CsGeSbI6 in P312
functional: TASK
remark: doubtful
hole effective mass (harmonic mean over directions): 8.659 m₀

ordered Fe3Sn0.5Si0.5 in P4/mmm
functional: DFT (PBEsol)
remark: without LO-TO splitting
highest Γ-point phonon frequency: 344 cm-1

Sr2ThLi2S5 in C2/m
functional: SG4
formation energy: -1.80 eV atom⁻¹

Zn2HgCd2S5 in R3m
functional: DFT (PBEsol)
remark: doubtful
direction-averaged optical dielectric constant: 7.099
lattice thermal conductivity at 300 K, averaged over x, y and z: 2.753 W m-1 K-1
lattice thermal conductivity perpendicular to the c axis at 300 K: 3.499 W m-1 K-1
c-axis κ_lat at 300 K: 1.262 W m-1 K-1
κ_l,avg (300 K, no isotope scattering): 2.825 W m-1 K-1
long-wavelength refractive index n_∞ averaged over polarisation directions: 2.664

Na2KCsTe2 in P4mm, +2.4% equibiaxial strain in (110)
functional: PET-OMat-S (machine-learned potential)
strain energy E_s: 3.617 meV per atom
⟨σ_∥⟩ (tension positive): 0.586 GPa

γ′-trinickel aluminide in Pm-3m, uniaxial [001] strain of +1%
functional: vdW-DF2
magnetization M: 0.17 μB/atom
experiment: unstrained Ni3Al (Pm-3m): saturation moment per atom 0.0563 μB (magnetization measurement)

InSc2Y3N6 in P3m1
functional: HSE06 hybrid DFT
calculated direct gap E_g,dir: 2.017 eV

Li2RbAs in R-3m
functional: DFT (PBEsol)
electron effective mass m*: 0.15 m₀

Al2In3P4As in Imm2
functional: HSE06 hybrid DFT
calculated direct gap E_g,dir: 1.949 eV

h-gallium monotelluride, [11-20]–[1-100] shear strain: +5.4%
functional: r2SCAN+D3(BJ)
strain energy E_s: 8.389 meV per atom
tangential stress: 1.635 GPa

TaN (tantalum(III) nitride) in P63/mmc
functional: r2SCAN meta-GGA
density of electronic states g(E) within roughly 0.4 eV on either side of the Fermi level: 0.163 states/eV per atom
max. Γ phonon freq. (computed cell): 682.9 cm-1

rhombohedral PbZrO3 in R3m
functional: r2SCAN meta-GGA
remark: doubtful: two programs disagree under PBEsol
atomic volume: 14.7 Å3/atom
experiment: PbZrO3 (Pbam): volume 14.25 Å³/atom (300 K, diffraction)

Cs2SeI4 in I4/mmm
functional: r2SCAN meta-GGA
remark: without LO-TO splitting
highest Γ-point phonon frequency: 138 cm-1

Ti2TaCu3 in P2/m, on the lattice of Ti2TaAl3
functional: DFT (PBEsol)
density of electronic states g(E) within roughly 0.2 eV on either side of the Fermi level: 1.169 states/eV per atom
directionally averaged bare plasma frequency: 5.228 eV
mean ρ_0 × λ over crystal directions: 7.333 10⁻¹⁶ Ω m²

InGaAlVAs4 in Pm, +0.8% uniaxial strain along [100]
functional: r2SCAN meta-GGA
calculated VBM–CBM gap: 0.36 eV

Bi3Ni2In4Ag2Sb in C2
functional: r2SCAN meta-GGA
remark: doubtful: the cells may differ in a second way, such as a distortion that only some of them made, so their differences needn't come from the stated change
max. Γ phonon freq. (computed cell): 151.0 cm-1

BiLaRb2S4 in P2/m
functional: SG4
direction-averaged optical dielectric constant: 5.901
long-wavelength refractive index n_∞ averaged over polarisation directions: 2.429

CaCuIn5 in P4/mmm
functional: optPBE-vdW
formation energy: -0.18 eV atom⁻¹

TiGeO4 in I-4m2, -3.6% biaxial strain parallel to (110), zero out-of-plane strain
functional: SevenNet-l3i5 (machine-learned potential)
wavenumber of the lowest-lying optical phonon at the Brillouin zone centre (negative if imaginary): 148.9 cm-1

magnesium metasilicate post-perovskite
functional: rev-vdW-DF2
remark: without LO-TO splitting
highest Γ-point phonon frequency: 799 cm-1
experiment: MgSiO3 (R-3): highest zone-centre phonon 802 cm⁻¹ (powder, 293 K, Raman spectroscopy)

Sn2NiRuNb2 in I-42d
functional: MACE-MPA-0 (machine-learned potential)
B_0: 176 GPa

ZnHg3SeTe3 in Pmm2, +0.8% equibiaxial strain in (001)
functional: r2SCAN meta-GGA
strain energy E_s: 0.557 meV per atom
⟨σ_∥⟩ (tension positive): 0.337 GPa

In4P2AsSb in P3m1, -3% biaxial strain parallel to (0001), zero out-of-plane strain
functional: DFT (PBEsol)
remark: without LO-TO splitting
highest Γ-point phonon frequency: 332 cm-1

Al2CuAuTe4 in I-42m
functional: PET-OMAD-S+D3(BJ) (machine-learned potential)
C44: 17.31 GPa
ν (Hill average): 0.398
longitudinal acoustic velocity (polycrystalline average): 3.569 km s⁻¹
S-wave velocity of the polycrystalline material: 1.470 km s⁻¹
θ_D from elastic constants: 164.6 K

InZrY in I4mm
functional: HISS
density of electronic states g(E) within roughly 0.2 eV on either side of the Fermi level: 0.542 states/eV per atom
Fermi velocity averaged over the Fermi surface: 4.870 10⁵ m/s

NiIn2AgSb2 in F222
functional: DFT-LDA
calculated VBM–CBM gap: 0.00 eV

Al2PtCu in Pmmm, using the IrPtAl2 cell parameters
functional: r2SCAN meta-GGA
average nearest-neighbor distance ⟨d_NN⟩: 2.629 angstrom
average Cu-site bond length (12 nearest neighbors): 2.712 angstrom

OsTaLiGe in F-43m
functional: DFT (PBEsol)
hole effective mass (harmonic mean over directions): 0.477 m₀
Hill shear modulus: 89.79 GPa
E_Hill: 235.2 GPa
C11: 273.3 GPa
C12: 171.8 GPa

AgZn2InO4 in I-42m
functional: DFT (PBEsol)
remark: without LO-TO splitting
highest Γ-point phonon frequency: 553 cm-1

Ni3IrCo5 in P31m
functional: r2SCAN+rVV10
atomic volume: 11.1 Å3/atom

Ta2Se in P4/nmm, uniaxial [100] strain of +2.4%
functional: HSE06+D3(BJ)
remark: without LO-TO splitting
highest Γ-point phonon frequency: 232 cm-1

PbFe2Ba3O9 in P-3m1
functional: PET-OMat-S (machine-learned potential)
remark: not the ground state; without LO-TO splitting
highest Γ-point phonon frequency: 582 cm-1